Simulation summary

compound  symmetry  case  lab value  method  remark  calculated band gap [eV]
As$_{2}$Ca$_{2}$Cd (110)  Cmc2$_{1}$, no. 36  12.4 Å film  bulk As2Ca2Cd (Cmc21): band gap = 1.0 eV (UV/vis absorption)  DFT (r2SCAN)  -  1.02
AlGa$_{2}$N$_{3}$ (110)  C222$_{1}$, no. 20  12.7 Å film  AlGa2N3 (alloy, P63mc): band gap = 4.09 eV (film, photoluminescence peak)  mBEEF  -  0.35
AgLiO$_{2}$Sr  P$\bar{4}$m2, no. 115  -  -  DD-r2SCANH  -  3.71
As$_{2}$BaCdSr  Cmc2$_{1}$, no. 36  -  -  DFT-PBEsol  -  0.58
SnPtO4  I41md  -  -  HISS+SOC  -  3.76
AgTi$_{2}$ (100)  I4/mmm, no. 139  7.3 Å film  -  DFT-PBEsol  -  0.00
W8Cr  I4/mmm  (100) surface, 9.4 Å film  -  hybrid DFT (HSE06)  -  0.00
NbPt2  Fmmm  -  -  hybrid DFT (HSE06)  -  0.00
Mg$_{3}$SeTe$_{2}$  Immm, no. 71  -  -  HSE12  -  1.38
CaC12  P6/mmm  sheet, 1 layer  bulk CaC12 (simple cubic): band gap = 0 eV (a metal, no gap)  HSE12s  -  0.00
AtFRa (101)  P4/nmm, no. 129  8.3 Å film  -  HISS  -  3.53
Ge$_{2}$LuMn$_{2}$ (100)  I4/mmm, no. 139  3.8 Å film  -  DFT-PBEsol  -  0.00
CaGa$_{5}$PdPt (100)  Imm2, no. 44  9.8 Å film  -  DFT (r2SCAN)  -  0.00
PtSbSe (11$\bar{2}$0)  P3m1, no. 156  15.5 Å film  -  hybrid DFT (HSE06)  -  0.00
Cr$_{2}$LaP$_{2}$  I4/mmm, no. 139  -  -  rMS-RPBEl  -  0.00
AgMg$_{4}$Sc$_{3}$ (110)  P4/mmm, no. 123  4.9 Å film  -  hybrid DFT (HSE06)  -  0.00
FeRhSe$_{2}$  P$\bar{4}$m2, no. 115  free-standing 2D crystal, 3 layers  -  PBEsol+DMFT  -  0.00
Br$_{3}$Cd$_{4}$I$_{5}$  Pm, no. 6  -  -  HSE06+D3  -  3.31
FeMnTa$_{2}$  P4/mmm, no. 123  -  -  PBEsol+SOC  -  0.00
Si$_{6}$TaVW (010)  Fmm2, no. 42  4.0 Å film  -  DFT-PBEsol  -  0.00
NSr  C2/m, no. 12  -  -  BEEF-vdW  -  0.00
In2TeS4  I4/m  (100) surface, 10.9 Å film  -  hybrid DFT (HSE06)  -  2.36
Sc2IrCoGa4  Amm2  (010) surface, 10.2 Å film  -  HISS  -  0.00
KBaHgBi  F-43m  -  -  r2SCAN+D3(BJ)  doubtful: the k-points may have missed a band edge, or a crossing of bands  1.08